DFT (PBE) predicts that ordered Ge1.5Si1.5N4 [#44] ((100) plane strained biaxially by +0.75%) has an orientationally averaged effective hole mass (harmonic average) of 0.773 m0, a strain energy per atom of 1.944 meV per atom and a mean in-plane stress σ∥ (positive = tensile) of 4.589 GPa. AM05 predicts that a two-dimensional crystal of Zr2MoHfTe8 has a net spin moment of 0.07 μ_B/atom. LAK gives ilmenite CdTiO3 [R-3] a volume of 12.3 Å^3/atom. Experimentally, CdTiO3 (R-3) has a volume of 11.85 Å³/atom (diffraction). PET-OMat-S (machine-learned potential) predicts that Ge2Sb2Se5 [Cm] has a volume of 27.3 Å^3/atom.